Computed values

Crystal  Symmetry  Case  Method  Remark  Result  expt.
rhombohedral CGe2Si5  R3m, No. 160  -  HSE06  doubtful: it includes the strain energy of another functional's geometry  enthalpy of formation 0.28 eV atom⁻¹  -
2H-WS2  P63/mmc  +1% uniaxial strain along [1-100]  r2SCAN+D3(BJ)  -  strain-induced change in total energy 1.300 meV per atom; uniaxial stress σ (positive in tension) 2.364 GPa  -
AgAsSe  P-3m1  on the lattice of CuAsSe  HSE06  -  N(E) within ~0.2 eV of E_F 0.274 states/eV per atom  -
ZnIn2TiO6  R3  -4.5% uniaxial strain along [0001], other dimensions held  PBEsol  -  total (electronic + ionic) dielectric constant 19.5  -
AlSb  F-43m  -2.4% biaxial strain in the (001) plane  PET-MAD-S 1.6 (machine-learned potential)  -  cell volume per atom 28.8 Å3/atom  unstrained AlSb (F-43m): volume 28.86 Å³/atom (diffraction)
monoclinic ZrTe2  C2/m, No. 12  -  PET-OMAD-S (machine-learned potential)  -  VRH shear modulus G 27.38 GPa; VRH Young's modulus 66.75 GPa; Poisson's ratio (Voigt–Reuss–Hill average) 0.219; isotropic aggregate V_P 3.391 km/s; transverse elastic wave velocity in the polycrystal 2.034 km/s; elastic-constant Debye temperature T_D 218.1 K  -
rhombohedral RbICl2  R-3m, No. 166  -  LDA  -  mean clamped-ion dielectric constant 3.435; long-wavelength refractive index n_∞ averaged over polarisation directions 1.853; birefringence Δn (n_e − n_o) 0.497  -
K2NiF4-type Ca2SiO4  I4/mmm  -  HSE06  -  cell parameter a 3.569 Å; lattice parameter c 11.65 Å; mass density 3.855 g/cm^3; average nearest-neighbour interatomic distance 1.943 Å; d_min(O–first shell) 1.784 Å; maximum distance from O to its first-shell neighbors 1.803 Å  a = 3.564, c = 11.66 Å (K2NiF4 type, synthesized at 22-26 GPa, powder X-ray diffraction); Ca2SiO4 (larnite (β), P21/c): density 3.28 g/cm³ (measured specific gravity)
cubic TiNH  F-43m, No. 216  -  LDA  -  calculated lowest direct band-gap energy E_dir 0.366 eV  -
orthorhombic TaNbMo  Imma, No. 74  -  optB86b-vdW  doubtful: it includes the strain energy of another functional's geometry  enthalpy of formation 0.04 eV atom⁻¹  -
monoclinic Si  C2/m, No. 12  +4.5% (001) biaxial strain, out-of-plane dimension fixed  B3LYP  -  calculated electronic band gap 1.32 eV  unstrained Si (diamond cubic, Fd-3m): band gap 1.12 eV (300 K, absorptance spectroscopy with Tauc analysis)
cubic MnRu2As  Fm-3m, No. 225  -  r2SCAN+rVV10  -  enthalpy of formation -0.25 eV atom⁻¹  -
In2Al4P3As3  P3m1  -  PBEsol  -  cell volume per atom 23.2 Å3/atom  -
trigonal CdBeZn2S4  P3m1, No. 156  -  TM  doubtful: the cell isn't fully relaxed  enthalpy of formation -0.74 eV atom⁻¹  -
tetragonal HfNiGe2  P4/nmm, No. 129  -  PBEsol  -  cell volume per atom 15.5 Å3/atom  -
Na2Be2SbAs  P-6m2  1 + 1 superlattice  PET-MAD-S 1.6 (machine-learned potential)  -  elastic-constant Debye temperature T_D 347.0 K  -
rhombohedral CaZrN2  R-3m, No. 166  +1% (0001) biaxial strain, out-of-plane dimension fixed  PBEsol  -  strain-induced change in total energy 3.627 meV per atom; average in-plane normal stress (+ tensile, − compressive) 4.467 GPa  -
β-BeO  -  biaxially strained by -1.2% in the (001) plane  PET-OMat-S+D3(BJ) (machine-learned potential)  -  cell volume per atom 7.0 Å3/atom  unstrained BeO (P42/mnm): volume 6.97 Å³/atom (diffraction)
InGaAs2  Cm  +0.75% biaxial strain in the (001) plane  r2SCAN+rVV10  -  calculated electronic band gap 0.33 eV  Ga0.5In0.5As (alloy): band gap 0.8 eV (polycrystal, 100 K, direct, n = 5e16 to 2.5e18 cm-3, photoconductivity)
orthorhombic HfAl2Si  Cmcm, No. 63  -  HSE06  doubtful: the k-mesh, or the interpolation on it, may be too coarse  N(E) within ~0.2 eV of E_F 0.274 states/eV per atom  -
orthorhombic VWP2  Imm2, No. 44  -  r2SCAN  -  mass density 8.913 g/cm^3; average nearest-neighbour interatomic distance 2.411 Å; cell parameter a 3.185 Å; b 3.194 Å; lattice parameter c 10.87 Å; average W-site bond length (6 nearest neighbors) 2.453 Å  -
monoclinic SrCdH2O2F2  Pm, No. 6  -  LC-ωPBE  -  calculated electronic band gap 10.53 eV  -
tetragonal Ti3WNi2  P4/mmm, No. 123  in the unit cell of Ti3WIr2  HISS  -  N(E) within ~0.2 eV of E_F 0.733 states/eV per atom  -
orthorhombic NbTaW2Si2  Fmm2, No. 42  -  PBEsol  -  frequency of the lowest Γ-point optical mode (negative values denote imaginary frequencies) 104.9 cm^-1  -